When the corundum-type In2O3(0001) surface (7.4 Å film) is calculated with PBEsol, the ionization energy is 6.65 eV. Experiment gives In2O3 (Ia-3) an ionisation energy of 8.15 eV.

We ran PBE on a neutral Zn vacancy (site 5 of 6) in Zn6S2Se3Te (P3m1) (36-atom cell) (remark: doubtful) and found that its calculated widest gap near the Fermi level is 0.513 eV.

We ran AM05 on the Si2 Sn1(101) surface (I4_1/amd, no. 141) (12.0 Å film, hydrogen-capped) (remark: doubtful: it includes the strain energy of another functional's geometry) and found that its surface energy relative to the bulk and H2 molecules is 0.130 J/m².

We ran PBE on a slab model of the (100) surface of O2 V1 (about 9 Å thick) and found that its work function is 5.79 eV.

When a slab model of the (001) surface of Co2 Fe1 (about 8 Å thick ({0001} on the underlying hexagonal axes)) is calculated with PBEsol, the density of states within about 0.2 eV of the Fermi level is 1.031 states/eV per atom, the spin polarisation near the Fermi level is -57.77 % and the largest spin moment on one atom is 2.688 μB.

We ran PBEsol on a slab model of the (110) surface of B1 N1 (about 8 Å thick, with In for the outermost B) and found that its work function is 4.01 eV.

We ran PET-OMAD-S (machine-learned potential) on the Li1 Pd2 Sn1(110) surface (Fm-3m, no. 225) (9.0 Å film) and found that its surface energy is 0.95 J/m2.

We ran PBEsol on In1 O8 V2 Y1 (I-4, no. 82) and found that its hole mass (harmonic mean over directions) is 2.240 m_e, its shear modulus (Hill average) is 49.45 GPa, its Young's modulus (Hill average) is 134.2 GPa, its highest zone-centre vibration of the computed cell is 817.9 cm⁻¹, its energy of mixing from YVO4 and InVO4 in the I41/a structure is 5.923 meV/atom and its Poisson's ratio (Hill average) is 0.357.

We ran PET-OMat-S (machine-learned potential) on the Nb1 W2(10-10) surface (P-3m1, no. 164) (7.8 Å film) and found that its surface energy is 3.27 J/m2.

We ran PET-OMAD-S (machine-learned potential) on L10 AuCu and found that its formation energy is -0.06 eV/atom. In the lab, AuCu (P4/mmm) shows a formation enthalpy of -18 kJ/mol (at 320 K, by liquid tin solution calorimetry).

We ran PBE on a neutral B interstitial in Al2 B1 Ga1 N1 P3 (Amm2, no. 38) (32-atom cell, from the pure elements) (remark: doubtful: it includes the strain energy of another functional's geometry) and found that its formation energy is 2.57 eV.

When a neutral Y vacancy defect in Ge2 Mg1 Y2 (P4/mbm, no. 127) (30-atom cell, from the pure elements) is calculated with PBE (remark: doubtful: it includes the strain energy of another functional's geometry), the formation energy is 3.44 eV.

We ran PBE on the (11-20) surface of HfZrTi2N4 (R-3m) (4.7 Å film) and found that its mean distance to the nearest neighbour is 2.098 Å, its distance between the film's outermost nuclei is 3.062 Å and its shortest distance between two atoms is 2.050 Å.

When the CsCl-type AlPd(110) surface (6.5 Å film) is calculated with PBE (remark: doubtful: it includes the strain energy of another functional's geometry), the surface energy is 1.16 J/m2.

When As1 Ga4 P1 Sb2 (P-42m, no. 111) is calculated with PBE, the formation energy is -0.22 eV/atom.

We ran rev-vdW-DF2 on a sheet of Sb4SeTe5 (C2/m) (2 layers) and found that its mean distance to the nearest neighbour is 3.021 Å, its height between the outermost atoms is 17.55 Å and its mean spacing of the layers is 10.13 Å.